Computed values

We ran r²SCAN+rVV10 on triclinic VAgP2Se6 (P1, triclinic) (remark: without LO-TO splitting) and found that its maximum zone-center phonon frequency (no LO-TO splitting) is 498 cm^-1. Experiment gives VAgP2Se6 (C2) a highest zone-centre phonon of 511 cm⁻¹ (295 K, Raman scattering).